Calculated properties

With SCAN+rVV10, we obtain for LaYInAl [F-43m] an atomic volume of 26.9 Å3/atom. Calculations on intermetallic BaAg2Al [R-3m, #166] with PBEsol yield an atomic volume of 25.9 Å3/atom. With HSE06, we obtain for In2Te (indium telluride) [C2/m, #12] (remark: doubtful) an atomic volume of 31.0 Å3/atom. Calculations on LaAlO3 (lanthanum aluminate) [R-3, #148] with r2SCAN yield an atomic volume of 12.5 Å3/atom. Experiment gives LaAlO3 (Pm-3m) a volume of 11.08 Å³/atom (diffraction). With PBEsol+D3, we obtain for Sr2SnO4 (strontium orthostannate) [Pbam, #55] an atomic volume of 14.7 Å3/atom. Calculations on RbAcTe2 (rubidium actinium telluride) [P63/mmc, #194] with PBEsol yield an atomic volume of 42.1 Å3/atom. With HSE06+D3(BJ), we obtain for LuScCF2 [C2/m, #12] an atomic volume of 13.6 Å3/atom. Calculations on MgLa2SiO6 [C2/m] with MACE-MPA-0 (machine-learned potential) yield an atomic volume of 11.3 Å3/atom. Calculations on In3Ga4P6As [R3m, #160] (-3% biaxial strain in the (0001) plane) with GFN1-xTB (tight binding) yield an atomic volume of 22.9 Å3/atom. With HISS, we obtain for ordered IrPTe0.75S0.25 [R3, #146] (+1.5% biaxial strain in the (0001) plane) an atomic volume of 17.7 Å3/atom. Calculations on intermetallic Nb3Co4Cu [I4/mmm, #139] with PBEsol yield an atomic volume of 12.8 Å3/atom. With PET-MAD-S 1.6+D3(BJ) (machine-learned potential), we obtain for intermetallic BaCa2Bi2 [P-3m1, #164] an atomic volume of 40.2 Å3/atom. With r2SCAN, we obtain for RbCl2F [P4/mmm] (+1% uniaxial strain along [100]) an atomic volume of 27.1 Å3/atom. Calculations on SiSSe [Ima2, #46] with HSE06+D3 yield an atomic volume of 28.3 Å3/atom. Calculations on RhClIBr [C2, #5] with optB88-vdW yield an atomic volume of 28.3 Å3/atom. Calculations on MgSc2GeN4 [I-42m, #121] with PBEsol yield an atomic volume of 13.1 Å3/atom.